At the SOGGA level, ordered Hg$_{0.375}$Zn$_{0.625}$S$_{0.625}$Se$_{0.375}$ [P3m1, trigonal] (ε$_{biax}$ = +0.5% in the (0001) plane) shows an average volume per atom of 22.5 Å³ per atom.
According to PBEsol, ordered Sn$_{0.5}$Si$_{0.5}$O$_{2}$ [F-43m, cubic] has a Hill-averaged Poisson ratio of 0.406, a polycrystalline longitudinal sound velocity of 7.318 km s⁻¹, a transverse acoustic velocity v$_{T}$ in polycrystalline form of 2.915 km s⁻¹ and a Θ$_{D}$ (elastic) of 348.9 K.
According to MS0, anatase TiO2 [I41/amd] (-1.5% uniaxial strain along [100]) has a median optical transition energy E$_{med}$ of 6.130 eV, an E(ε) − E(0) of 2.389 meV per atom and a uniaxial normal stress (compression negative) of -4.234 GPa.
According to r²SCAN, In4AsSb3 [I-42m] has a unit-cell edge length a of 6.447 angstrom, a lattice constant c of 12.88 angstrom, a mass per unit volume of 5.582 g/cc and a mean nearest-neighbour (NN) spacing of 2.732 angstrom.
According to vdW-DF2, ordered Hg$_{0.75}$Zn$_{0.25}$S$_{0.25}$Te$_{0.25}$Se$_{0.5}$ [Amm2, orthorhombic] has a heat of formation of -0.14 eV/atom.
At the PBEsol level, Y2MnRu2 [Immm, #71] shows a polycrystalline longitudinal sound velocity of 4.519 km s⁻¹, a transverse acoustic velocity v$_{T}$ in polycrystalline form of 2.089 km s⁻¹ and a Θ$_{D}$ (elastic) of 262.4 K.
According to PET-OMAD-S (machine-learned potential), Na2ScH5 [P4/mmm] has an average volume per atom of 15.7 Å³ per atom.
At the DD-PBE0 level, C$_{6}$H$_{8}$N$_{8}$O$_{8}$ [C2/m, monoclinic] shows a calculated band gap E$_{g}$ of 2.73 eV.
At the PBEsol level, tin monosulfide [P6$_{3}$mc, hexagonal] (external pressure of 1.5 GPa) shows an average volume per atom of 28.5 Å³ per atom. In the lab, SnS (Pnma) at ambient pressure shows a volume of 24.54 Å³/atom (diffraction).
At the PET-OMat-S (machine-learned potential) level, Ag$_{2}$AuSe$_{2}$ [C2/m, monoclinic] (remark: doubtful: it relaxed to a cell whose proportions differ from the given one's by over 8%) shows a bulk modulus B of 13 GPa.
According to GAM, InGaO$_{3}$ [P2/m, monoclinic] has an average volume per atom of 18.5 Å³ per atom. As measured, InGaO3 (P63/mmc) has a volume of 11.42 Å³/atom (diffraction).
According to HSE06, SnCuPd$_{2}$ [P4/mmm, tetragonal] has a DOS within ~0.2 eV of E$_{F}$ of 0.361 states/eV per atom, an average v$_{F}$ of 7.137 10⁵ m/s, a G$_{VRH}$ of 45.81 GPa, a VRH-averaged elastic modulus E of 124.6 GPa, a C11 of 188.9 GPa and a C12 of 111.7 GPa.
According to optB86b-vdW, Ni$_{4}$Zr$_{3}$Si$_{3}$Ge [Imm2, orthorhombic] (ε$_{biax}$ = -1% in the (001) plane) has a DOS within ~0.4 eV of E$_{F}$ of 0.408 states/eV per atom.
According to r²SCAN, VCsAs$_{2}$O$_{7}$ [C2, monoclinic] (ε$_{biax}$ = +4.5% in the (010) plane) has an average volume per atom of 19.7 Å³ per atom.
At the LDA level, Co$_{2}$RuMgC [P4/mmm, tetragonal] (remark: doubtful) shows a heat of formation of -0.07 eV/atom.
At the HSE06 level, Bi$_{4}$Au$_{3}$AgO$_{8}$ [R-3m, rhombohedral] shows a calculated band gap E$_{g}$ of 1.62 eV.